hexagonal SrAl₆Zn₄ [P6̄m2, #187]; DFT-PBEsol; lowest optical phonon frequency at Γ (imaginary shown as negative): 74.84 cm-1
orthorhombic CdZn₂STe₂ [C222, #21], +2% biaxial strain in the (001) plane; MACE-MPA-0 (machine-learned potential); atomic volume: 25.8 Å^3/atom
monoclinic AsSe [P2₁/c, #14], -1% uniaxial strain along [010]; r2SCAN+D3(BJ); maximum distance from As to its first-shell neighbors: 2.585 Å
rhombohedral Cd₂GaBiO₆ [R3, #146]; DFT-PBEsol; atomic volume: 12.3 Å^3/atom
GaSnBi [I4mm], +0.5% biaxial strain in the (100) plane; optB88-vdW; electronic DOS in a window of about ±0.2 eV centered on the Fermi energy: 0.522 states/eV per atom; mean Fermi speed: 10.63 10⁵ m/s
monoclinic Ca₃Mg₂Ge₄ [C2/m, #12]; WC; ΔE_f: -0.58 eV atom⁻¹
TaAgCu4 [F-43m]; SevenNet-l3i5 (machine-learned potential); atomic volume: 13.6 Å^3/atom
tetragonal ScAgSe₂ [P4̄2₁m, #113]; DFT-r2SCAN; atomic volume: 22.0 Å^3/atom
tetragonal Lu₃PdNi₂ [P4/mmm, #123], +2% biaxial strain in the (100) plane; AM05; calculated bandgap energy: 0.00 eV
tetragonal AsVO₄ [I4₁/a, #88]; DFT-HSE06; calculated minimum vertical band gap: 2.380 eV; median optical transition energy: 5.449 eV
Pb2CoTeO6 [R-3]; DFT-PBEsol; largest local magnetic moment (spin contribution): 2.532 μ_B [expt.: Pb2CoTeO6 (monoclinic ordered double perovskite, P21/c): ordered moment = 2.43 μB (for Co, 5 K, neutron powder diffraction)]
B₂O₃-II; rSCAN (remark: doubtful: it includes the strain energy of another functional's geometry); ΔE_f: -2.55 eV atom⁻¹ [expt.: B2O3 (phase not stated): formation enthalpy = -1273 kJ/mol, or -2.639 eV/atom (298 K)]
tetragonal Fe₆GaTl [P4/mmm, #123], -1.5% biaxial strain in the (001) plane; DFT (LDA); energy difference ΔE with respect to the unstrained lattice: 2.604 meV per atom; average in-plane stress (tensile positive): -2.343 GPa
cubic MoCr₄Zn [F4̄3m, #216]; PET-OMat-S (machine-learned potential); ΔE_f: 0.12 eV atom⁻¹
hexagonal Mn₆Bi₂P [P6̄2m, #189], spins ferromagnetic; DFT-PBEsol; ΔE_f: 0.15 eV atom⁻¹
TaWZrS6 [Cm]; DFT (LDA); calculated bandgap energy: 0.00 eV
trigonal Hg₅ZnS₃Se₃ [P3m1, #156]; PET-OMat-S (machine-learned potential); B_0: 47 GPa
tetragonal Sc₅AlTe₄ [I4/m, #87], at 0.5 GPa; DFT-PBEsol; calculated bandgap energy: 0.00 eV
rhombohedral PtV₂Ge₄ [R3̄m, #166], on the lattice of PtNi2Ge4; HISS; calculated bandgap energy: 0.00 eV
tetragonal ordered MgS₀.₅Se₀.₂₅Te₀.₂₅ [I4̄2m, #121]; DFT (LDA); calculated minimum vertical band gap: 2.086 eV
tetragonal Nb₆Ga₂C [I4/mmm, #139]; DFT-PBEsol; ΔE_f: -0.26 eV atom⁻¹
monoclinic ordered PtSe₁.₈Te₀.₂ [Cm, #8], -2.4% uniaxial strain along [001]; r2SCAN+D3(BJ); atomic volume: 21.2 Å^3/atom
triclinic C₁₂H₃₆Cl₁₂O₆S₆Tc₃ [P1̄, #2]; rVV10; lowest optical phonon frequency at Γ (imaginary shown as negative): 26.70 cm-1
Co3Rh5 [P4/mmm]; r2SCAN+rVV10; magnetic moment: 1.22 μB/atom
trigonal CaMnF₆ [P312, #149]; DFT-PBEsol (remark: doubtful: the differences between the cells may be largely numerical noise or rounding); element-resolved orbital moment for the most magnetic element: -0.024 μ_B
orthorhombic Fe₄Co₃PdB₄ [Amm2, #38], +3.6% shear strain between [100] and [010]; DFT-PBEsol; mean nearest-neighbour distance: 2.060 Å; shortest Fe–neighbor distance in the first coordination shell: 2.071 Å; maximum distance from Fe to its first-shell neighbors: 2.737 Å
tetragonal Ce₂FeRuSi₂ [P4̄m2, #115]; MACE-MPA-0 (machine-learned potential); lowest optical phonon frequency at Γ (imaginary shown as negative): 88.23 cm-1
tetragonal Pt₃In [I4/mmm, #139], +2.4% uniaxial strain along [110], other dimensions held; r2SCAN+D3(BJ)-ATM+SOC; electronic DOS in a window of about ±0.2 eV centered on the Fermi energy: 0.790 states/eV per atom; mean Fermi speed: 3.161 10⁵ m/s
orthorhombic SnO [Cmce, #64], at 2 GPa; PET-OMat-S+D3(BJ) (machine-learned potential); atomic volume: 16.1 Å^3/atom [expt.: SnO (P4/nmm) at ambient pressure: volume = 18.13 Å³/atom (296 K, diffraction)]
orthorhombic ordered Ga₀.₂₅Al₀.₇₅P₀.₅As₀.₅ [Amm2, #38]; optB88-vdW; calculated minimum vertical band gap: 1.438 eV
monoclinic KSnH [P2₁/m, #11]; DFT-HSE06; calculated minimum vertical band gap: 0.886 eV
ScTi4Al5 [P4/mmm]; MS0; magnetic moment: 0.04 μB/atom